DFT results

PBEsol run on In2Au2Sn3 (I4/mmm), uniaxial strain ε = +1% along [010] finished: lattice constant c = 29.38 Å, density = 10.10 g/cm³, mean distance to the nearest neighbour = 3.061 Å, shortest distance from In to its first shell of neighbours = 2.952 Å, longest distance from In to its first shell of neighbours = 3.727 Å
r2SCAN run on SrNiRuGe2 (I-4m2), +1.6% biaxial strain in the (100) plane finished: lattice constant c = 11.35 Å, density = 6.862 g/cm³, mean distance to the nearest neighbour = 2.572 Å, shortest distance from Sr to its first shell of neighbours = 3.290 Å, longest distance from Sr to its first shell of neighbours = 3.532 Å, strain normal to the (100) plane = -1.040 %
r2SCAN run on InTlF6 (R-3) (remark: doubtful) finished: lattice constant c = 15.14 Å
r2SCAN run on Ba5AuZn4 (P4/mmm), uniaxial strain ε = +0.75% along [100] finished: lattice constant c = 20.51 Å, density = 5.671 g/cm³, mean distance to the nearest neighbour = 3.503 Å, shortest distance from Au to its first shell of neighbours = 3.472 Å, longest distance from Au to its first shell of neighbours = 3.472 Å, mean transverse strain = -0.193 %
r2SCAN run on CoIn3 (P42/mnm), under biaxial strain of -0.8% in the (100) plane finished: lattice constant c = 7.022 Å, density = 8.241 g/cm³, mean distance to the nearest neighbour = 2.588 Å, shortest distance from In to its first shell of neighbours = 2.575 Å, longest distance from In to its first shell of neighbours = 2.708 Å, strain normal to the (100) plane = 0.594 % [experimental value: unstrained CoIn3 (P42/mnm): a = 6.834, c = 7.092 Å (diffraction)]
r2SCAN+rVV10 run on α-PbO (P4/nmm), -1% uniaxial strain along [100] finished: lattice constant c = 5.012 Å, density = 9.345 g/cm³, mean distance to the nearest neighbour = 2.309 Å, shortest distance from Pb to its first shell of neighbours = 2.309 Å, longest distance from Pb to its first shell of neighbours = 2.321 Å, mean transverse strain = 0.510 % [experimental value: unstrained PbO (red, P4/nmm): density = 9350 kg/m³, or 9.35 g/cm³ (298 K); unstrained PbO (red, tetragonal, P4/nmm): c = 5.01 Å (X-ray diffraction)]
r2SCAN run on Ti2Te3 (R-3), under biaxial strain of +1.5% in the (10-10) plane finished: lattice constant c = 19.30 Å, density = 6.144 g/cm³, mean distance to the nearest neighbour = 2.780 Å, shortest distance from Ti to its first shell of neighbours = 2.773 Å, longest distance from Ti to its first shell of neighbours = 3.083 Å, strain normal to the (10-10) plane = -0.932 %
r2SCAN run on InTe2 (P-3m1), under biaxial strain of +0.5% in the (10-10) plane finished: lattice constant c = 5.651 Å, density = 6.644 g/cm³, mean distance to the nearest neighbour = 2.995 Å, shortest distance from Te to its first shell of neighbours = 2.995 Å, longest distance from Te to its first shell of neighbours = 3.449 Å, strain normal to the (10-10) plane = -0.453 %